Calculated properties

With LDA, we obtain for ferroelectric NbLiO3 in No. 161 a volume of 10 Å³ per atom. Measurements on NbLiO3 (R3c) find a volume of 10.61 Å³/atom (293 K, diffraction).
Calculations on triclinic Ga3P3Te4Se2 in No. 2 with HSE06 yield a volume of 23 Å³ per atom.
Calculations on tetragonal BeTe in No. 136 (at 1 GPa) with LDA yield a volume of 22 Å³ per atom.
With PBEsol, we obtain for orthorhombic TlHBr in No. 71 (remark: doubtful) a volume of 29 Å³ per atom.
With LDA, we obtain for trigonal ZrY2N3 in No. 164 (at 12 GPa) a volume of 12 Å³ per atom.
Calculations on hexagonal Zn3Rh2La in No. 191 with SevenNet-l3i5 (machine-learned potential) yield a volume of 18 Å³ per atom.
Calculations on tetragonal Ni2HfSi2 in No. 139 (at 5 GPa) with r2SCAN+rVV10 yield a volume of 13 Å³ per atom.
Calculations on rhombohedral Bi2Te3 in No. 167 with MACE-MPA-0+D3(BJ) (machine-learned potential) yield a volume of 37 Å³ per atom. In experiments on Bi2Te3 (R-3m), the volume is 33.95 Å³/atom (diffraction).
With r2SCAN+D3(BJ), we obtain for monoclinic Ti2Cs2O5 in No. 12 a volume of 18 Å³ per atom.
Calculations on triclinic GaLuRb2Br5Cl in No. 1 with PBEsol (remark: doubtful) yield a volume of 34 Å³ per atom.
Calculations on BiNbO4 in Pbcn with r2SCAN+D3(BJ) yield a volume of 14 Å³ per atom. Experimentally, BiNbO4 (P-1) has a volume of 13.55 Å³/atom (diffraction).
Calculations on orthorhombic In2NAs in No. 26 with r2SCAN-L yield a volume of 21 Å³ per atom.
With PBEsol, we obtain for rhombohedral Sc2SeS in No. 166 a volume of 18 Å³ per atom.
Calculations on orthorhombic Sn3CoFe2 in No. 65 with SevenNet-0 (machine-learned potential) yield a volume of 18 Å³ per atom.
Calculations on Sn4Pb in I4/m with PBEsol+D3(BJ) yield a volume of 26 Å³ per atom.
Calculations on rhombohedral AlIn4AsSb4 in No. 160 with PET-OMat-S (machine-learned potential) yield a volume of 34 Å³ per atom.